According to SevenNet-l3i5 (machine-learned potential), CuGeF6 (P-1) has an average volume per atom of 12.6 Å³ per atom.
According to PET-OMat-S+D3(BJ) (machine-learned potential), C9H6AuClN3PS3 (No. 2) (under 6 GPa) has an average volume per atom of 11.0 Å³ per atom. Experiment gives C9H6AuClN3PS3 (P-1) at ambient pressure a volume of 14.09 Å³/atom (100 K, diffraction).
At the DFT-PBEsol level, InGaAl5Sb7 (R3m) shows an average volume per atom of 29.8 Å³ per atom.
According to PET-OMat-S (machine-learned potential), vacancy-ordered double perovskite SnCs2Cl6 has an average volume per atom of 34.6 Å³ per atom. Experiment gives SnCs2Cl6 (Fm-3m) a volume of 30.77 Å³/atom (diffraction).
At the DFT-PBEsol level, MoTaTi4Zr2Ge4 (No. 107) shows an average volume per atom of 16.5 Å³ per atom.
At the DFT-PBEsol level, Sn4CSi3 (No. 38) shows an average volume per atom of 24.0 Å³ per atom.
According to DFT-PBEsol, InNi6Mn (No. 123) has an average volume per atom of 11.6 Å³ per atom.
At the PET-MAD-S 1.6 (machine-learned potential) level, TaGeNi12Ga2 (I4/mmm) (-3% biaxial strain in the (001) plane) shows an average volume per atom of 10.9 Å³ per atom.
According to PET-OMat-S (machine-learned potential), AlW5Ti6 (No. 71) (-1.5% uniaxial deformation along [100]) has an average volume per atom of 16.1 Å³ per atom.
At the BEEF-vdW level, Mo2V3 (No. 166) shows an average volume per atom of 14.4 Å³ per atom.
According to r²SCAN+D3(BJ), RbAsH6 (No. 47) (under 2.5 GPa) has an average volume per atom of 12.0 Å³ per atom.
At the DFT-PBEsol level, ordered GaAs0.5Sb0.5 (No. 39) shows an average volume per atom of 25.5 Å³ per atom.
At the DFT-PBEsol level, NiFe3Co4 (No. 115) (under 6 GPa) shows an average volume per atom of 10.4 Å³ per atom.
According to PBE0, Au3PSe4 (No. 31) has an average volume per atom of 25.7 Å³ per atom.
According to EAM (force field), NiPt5Fe4 (No. 123) (under 6 GPa) has an average volume per atom of 12.4 Å³ per atom.
At the DFT-r2SCAN level, Ir3Co4Rh (P4mm) (at 6 GPa) shows an average volume per atom of 12.4 Å³ per atom.